Computed values

alpha-SnSe (Pnma) by OFR2 -> theoretical band-gap energy 0.67 eV; vs experiment: band gap = 0.96 eV (orthorhombic alpha-SnSe, single crystal, 300 K)
SrSeO₄ (strontium selenate) (P2₁/c, monoclinic), on the r2SCAN structure by G₀W₀@HSE06 -> theoretical band-gap energy 7.83 eV
ilmenite-type cobalt(II) titanate by vdW-DF-cx -> theoretical band-gap energy 0.00 eV; vs experiment: band gap = 2.25 eV
trirutile zinc tantalate by r²SCANh -> theoretical band-gap energy 4.31 eV; vs experiment: ZnTa2O6 (Pbcn): band gap = 4.36 eV
beta-NaFeO2-type lithium thiogallate by PBE0 -> theoretical band-gap energy 4.94 eV; vs experiment: band gap = 4.15 eV
Ag₂MoO₄ (silver molybdate) (Fd-3m, cubic), on the r2SCAN structure by r²SCAN0 -> theoretical band-gap energy 4.65 eV; vs experiment: optical gap = 3.38 eV (the highest of five samples, the lowest being 3.30 eV, at an unstated temperature, by diffuse reflectance, on a powder)
rock-salt barium selenide (Fm-3m, cubic), on the r2SCAN+rVV10 structure by G₀W₀@r²SCAN -> theoretical band-gap energy 3.59 eV; vs experiment: band gap = 3.7 eV
Ba3MgTa2O9 (P-3m1), on the r2SCAN structure by G₀W₀@r²SCAN, plus r²SCAN's shift by spin-orbit coupling -> theoretical band-gap energy 5.35 eV
BiRbGeS₄ (P2₁/c, monoclinic), on the r2SCAN+rVV10 structure by G₀W₀@r²SCAN -> theoretical band-gap energy 2.96 eV; vs experiment: BiRbGeS4 (monoclinic): band gap = 2.23 eV
rock-salt europium(II) sulfide by AM05 -> theoretical band-gap energy 0.00 eV; vs experiment: optical gap = 1.65 eV
Na3AlF6 (P21/c) by PBE0 -> theoretical band-gap energy 9.96 eV
Na5Al3F14 (P4/mnc) by r²SCANh -> theoretical band-gap energy 8.93 eV